Calculated properties

Q: What does GGA-PBEsol give for CaSiN2 in I-42d?
A: The theoretical bandgap energy is 3.98 eV.
As measured, CaSiN2 (Pbca) has an optical gap of 4.5 eV (at an unstated temperature, by diffuse reflectance).

Task: estimate the GGA-PBEsol result for MgPb2SnSe4 in C2/m.
Answer: VRH shear modulus G 28.40 GPa, E_VRH 72.76 GPa, Poisson's ratio (Hill) 0.281, v_L (polycrystal) 3.653 km/s and transverse wave speed c_T in a polycrystalline solid 2.016 km/s

Q: What does r²SCAN give for the (10-10) surface of AuIn2Sn2Sb in R-3m (9.2 Å film)?
A: The mean nearest-neighbor separation is 2.818 Å, the slab thickness d between the centres of the outermost atoms is 10.13 Å and the shortest interatomic distance d_min is 2.725 Å.

Q: What does LDA give for the point defect Sn(As) in Fe2SrPAs in No. 107 (1 in 5)?
A: The mean density of states in a window of roughly ±0.4 eV centred on E_F is 0.722 states/eV per atom.

Q: What does GGA-PBEsol give for a neutral F vacancy (site 1 of 2) in post-perovskite NaZnF3 in Cmcm (30-atom cell) (remark: doubtful)?
A: The total magnetic moment per cell is 0.927 μB.

Q: What does GGA-PBEsol give for Al5V4 in No. 139?
A: The bulk elastic modulus is 142 GPa.

Q: What does DD-RSH-CAM give for the neutral point defect v(Si) (site 2 of 2) in GeSiO4 in No. 47 (48-atom cell)?
A: The theoretical largest energy gap near the Fermi level is 2.900 eV, the theoretical HOMO-LUMO gap is 1.687 eV, the total magnetic moment per cell is 4 μB and the largest single-site spin moment (m_max) is 0.788 μB.

Task: estimate the HSE06 result for the (001) surface of K2IrCl2Br4 in C2/m (11.7 Å film) (remark: doubtful).
Answer: theoretical bandgap energy 1.05 eV

Task: estimate the GGA-PBEsol result for an InZn3Ca2(0 1 0) slab in No. 8 (6.8 Å film).
Answer: surface formation energy 0.97 J/m2

Task: estimate the GGA-PBEsol result for the point defect Cd(In) in InLa3O6 in No. 36 (1 in 4).
Answer: total magnetic moment per cell 0.993 μB and largest single-site spin moment (m_max) 0.162 μB

Q: What does r²SCAN give for the point defect N(O) (next to 3 Ca and 3 Cd) in CdCa2O3 in No. 164 (1 in 12) (remark: doubtful: the run may have ended in a false, metastable or unconverged electronic or spin state)?
A: The largest single-site spin moment (m_max) is 0.481 μB.

Task: estimate the TM result for Ba2ZnNAs in P21/m.
Answer: theoretical largest energy gap near the Fermi level 0.600 eV and theoretical HOMO-LUMO gap 0.600 eV

Q: What does r²SCAN give for a Ga2Co2Y(1 0 0) slab in No. 139 (4.0 Å film) (remark: doubtful)?
A: The surface formation energy is 1.51 J/m2.

Task: estimate the r²SCAN result for a thin film exposing the (10-11) face of Mo2W3Ta2 (about 11 Å thick (on the ordered crystal's own axes)).
Answer: work function φ 3.90 eV

Q: What does vdW-DF-cx give for the neutral point defect v(Cs) in Cd2KCsP2 in No. 164 (24-atom cell)?
A: The theoretical largest energy gap near the Fermi level is 0.509 eV and the theoretical HOMO-LUMO gap is 0.000 eV.

Task: estimate the HISS result for NiNb2S6 in C2/m (remark: doubtful).
Answer: theoretical E_g (direct) 0.867 eV